Crystal	Symmetry	System	Theory	Average volume per atom [A^3/atom]	measured
Pb3ZrTi2O9	Pm	-	r²SCAN	13.4	-
Ti3Pd5	P4/mmm	-	r²SCAN+SOC	15.3	-
K2Li3Br5	C2/m	-	SevenNet-l3i5+D3(BJ) (machine-learned potential)	26.1	-
L12 TiCo3	-	uniaxial strain ε = +2.4% along [111]	SOGGA11	12.5	unstrained TiCo3 (Pm-3m): volume 11.38 Å³/atom (diffraction)
C22H8NiO6S12	P21/c	-	MACE-MPA-0+D3(BJ) (machine-learned potential)	14.9	volume 14.38 Å³/atom (290 K, diffraction)
C2H6Hg	P21/c	-	r²SCAN+D3(BJ)-ATM+SOC	10.8	-
CrPt2Ga	P4/mmm	-	PET-OMat-S (machine-learned potential)	15.0	-
Hf3In5	Pmmm	-	GGA-PBEsol	21.2	-